compound	symmetry	theory	result	experiment
CuZnSi	P63/mmc	r2SCAN, from the Fermi surface	mean free-carrier plasma frequency ωpl 8.71 eV	-
PtAuInBi	P-6m2	r2SCAN, from the Fermi surface	mean free-carrier plasma frequency ωpl 5.31 eV	-
KTiAs	P4/nmm	r2SCAN+rVV10, from the Fermi surface	mean free-carrier plasma frequency ωpl 0.90 eV	-
RbPd2P2	P4/mmm	r2SCAN, from the Fermi surface	mean free-carrier plasma frequency ωpl 3.94 eV	-
TaBeB	C2/m	r2SCAN, from the Fermi surface	mean free-carrier plasma frequency ωpl 3.11 eV	-
LaY2C6	C2/m	r2SCAN, from the Fermi surface	mean free-carrier plasma frequency ωpl 6.01 eV	-
Ti7Pd9Sb9	P-4n2	r2SCAN, from the Fermi surface	mean free-carrier plasma frequency ωpl 0.94 eV	-
TiCuSn	P63mc	r2SCAN+rVV10, from the Fermi surface	mean free-carrier plasma frequency ωpl 2.04 eV	-
KTa2RuSe3	P21/m	r2SCAN, from the Fermi surface	mean free-carrier plasma frequency ωpl 1.71 eV	-
rock salt SnP	-	r2SCAN, from the Fermi surface	mean free-carrier plasma frequency ωpl 8.87 eV	-
LiThSb2	Pbcm	r2SCAN, from the Fermi surface	mean free-carrier plasma frequency ωpl 3.12 eV	-
rock-salt HfN	Fm-3m	r2SCAN, from the Fermi surface	mean free-carrier plasma frequency ωpl 9.34 eV	HfN (Fm-3m): plasma energy = 7.3 eV (film, 295 K, Drude-Lorentz fit to published optical spectra)
YTe2S	Cmcm	r2SCAN+rVV10, from the Fermi surface	mean free-carrier plasma frequency ωpl 6.75 eV	-
Cu7Ge	Pmn21	r2SCAN, from the Fermi surface	mean free-carrier plasma frequency ωpl 5.51 eV	-
Ta5CN4	Amm2	r2SCAN, from the Fermi surface	mean free-carrier plasma frequency ωpl 3.40 eV	-
TlSb2O6	P-31m	a sum over the Fermi surface (r2SCAN on LDA's structure, without spin-orbit coupling)	mean free-carrier plasma frequency ωpl 2.66 eV; ωp,min over all directions 2.50 eV; largest principal value of the plasma frequency tensor 2.95 eV; ωp (E ∥ a) 2.50 eV; plasma frequency along the b axis 2.50 eV; unscreened plasma frequency along c 2.95 eV	-